Calculated properties

crystal & symmetry & case & theory & result & measured \\
\hline
KNa2Au3SbP & R3m & +0.8% biaxial strain in the (0001) plane & DFT-PBEsol & lowest zone-center optical phonon frequency (negative if imaginary) 38.78 1/cm & - \\
Ba2Br5 & Ibam, No. 72 & - & AM05 & density of states N(E) averaged over approximately E_F ± 0.4 eV 0.200 states/eV per atom & - \\
CuGaSe2 & P3m1, No. 156 & - & OFR2 & mean atomic volume 21.7 Å³/atom & CuGaSe2 (I-42d): volume 21.76 Å³/atom (293 K, diffraction) \\
BiSbSe2Te & P2_1/m, No. 11 & at a pressure of 3 GPa & HSE12s & theoretical VBM–CBM gap 0.63 eV & BiSbSe2Te (tetradymite solid solution, R-3m) at ambient pressure: band gap 0.3 eV (77 K, scanning tunneling spectroscopy) \\